We ran LDA on Ti3Co3GeSi2 (P-6) and found that its density of states within about 0.2 eV of the Fermi energy is 0.761 states/eV per atom.
We ran MACE-MPA-0 (machine-learned potential) on the strontium titanium ruthenium oxide Sr2TiRuO6 (P4/mmm) and found that its E_form is -2.60 eV per atom.
When SiSe2 (P3221) is calculated with LDA, the elastic modulus C33 is 107.5 GPa, the elastic modulus C44 is 21.40 GPa, the Poisson's ratio (Voigt–Reuss–Hill average) is 0.335, the polycrystalline P-wave velocity is 3.347 km/s, the transverse sound velocity v_t of the polycrystalline aggregate is 1.668 km/s and the elastic Debye temperature θ_D is 193.2 K.
We ran GGA-PBE on Zn2HfSnO6 (R3) (remark: without LO-TO splitting) and found that its maximum zone-center phonon frequency (no LO-TO splitting) is 691 cm-1.
When TaP (tantalum phosphide) (P-6m2) (with the lattice vectors of MoP) is calculated with WC, the density of states within about 0.2 eV of the Fermi energy is 0.153 states/eV per atom and the Fermi velocity averaged over the Fermi surface is 4.699 10⁵ m/s.
We ran GGA-PBEsol on Ca3ZnO4 (Pm-3m) and found that its softest optical mode frequency at q = 0 (negative if unstable) is -165.2 cm-1 and its Δn (n_e − n_o) is 0.000.
We ran rVV10 on ordered Al0.5InGa0.5O3 (P-6m2) and found that its theoretical lowest direct bandgap is 1.705 eV.
We ran GGA-PBE on ordered Na0.5Li0.5Te (P6_3/mmc) and found that its average volume per atom is 28.8 Å³ per atom.
We ran GGA-PBEsol on Pb2ZrTiO6 (Imm2) (remark: doubtful: the cell's symmetry or starting geometry may have kept it from a lower structure) and found that its hole effective mass (harmonic mean over directions) is 0.505 m_0.
When trigonal magnesium arsenide is calculated with LDA, the elastic modulus C33 is 98.26 GPa, the elastic modulus C44 is 29.56 GPa, the Poisson's ratio (Voigt–Reuss–Hill average) is 0.301, the polycrystalline P-wave velocity is 5.203 km/s, the transverse sound velocity v_t of the polycrystalline aggregate is 2.775 km/s and the elastic Debye temperature θ_D is 336.7 K.
We ran SevenNet-l3i5 (machine-learned potential) on ordered InP0.75As0.25 (Amm2) and found that its average volume per atom is 27.2 Å³ per atom.
When Ca2Mg4SbBi3 (Cm) is calculated with GGA-PBEsol, the theoretical lowest direct bandgap is 0.621 eV.
When Cu2InGaO4 (P2/m) is calculated with GGA-PBE, the average volume per atom is 13.0 Å³ per atom.
We ran GGA-PBE on the lanthanum cobalt aluminum arsenide La2Co2AlAs (P4mm) (+1.5% (001) biaxial strain, out-of-plane dimension fixed) and found that its theoretical energy band gap is 0.00 eV.
Measurements on unstrained NaInS2 (R-3m) find a volume of 20.76 Å³/atom (diffraction). We ran GGA-PBEsol on the sodium indium sulfide NaInS2 (R-3m) ((0001) biaxial strain, ε = +1%) and found that its average volume per atom is 21.0 Å³ per atom.
We ran PET-OMAD-S (machine-learned potential) on Pb3C2Ge (P3m1) and found that its elastic modulus C44 is 20.71 GPa.
When A-type europia (with the lattice vectors of Pr2O3) is calculated with GGA-PBE, the net magnetic moment μ is 2.40 μ_B/atom.
We ran MACE-MPA-0 (machine-learned potential) on Hf4ZrC4O (R3m) and found that its average volume per atom is 12.5 Å³ per atom.
When RbAg4In6 intermetallic (P-6m2) is calculated with GGA-PBEsol, the density of states within about 0.4 eV of the Fermi energy is 0.320 states/eV per atom.
We ran r²SCAN on the tungsten platinum silicide WPt3Si4 (Pm) and found that its theoretical energy band gap is 0.00 eV.
When beta-tin(IV) nitride is calculated with LDA (remark: doubtful: it includes the strain energy of another functional's geometry), the E_form is 0.01 eV per atom.
We ran LDA on ordered SnSSe0.5Te0.5 (P3m1) (-1% uniaxial strain parallel to [0001]) and found that its density of states within about 0.4 eV of the Fermi energy is 0.271 states/eV per atom.
When a 2D sheet of NiCl2 (nickel(II) chloride) (-1.2% in-plane biaxial strain) is calculated with GGA-PBEsol, the largest local magnetic moment (spin contribution) is 1.441 μ_B, the strain energy is 2.815 meV atom⁻¹ and the average in-plane stress (tensile positive) is -0.912 N/m.
We ran r2SCAN+rVV10 on the tantalum vanadium molybdenum oxide TaVMoO8 (Cm) (under uniaxial strain of +2% in the [001] direction, other dimensions fixed) and found that its hole effective mass (harmonic mean over directions) is 2.392 m_0.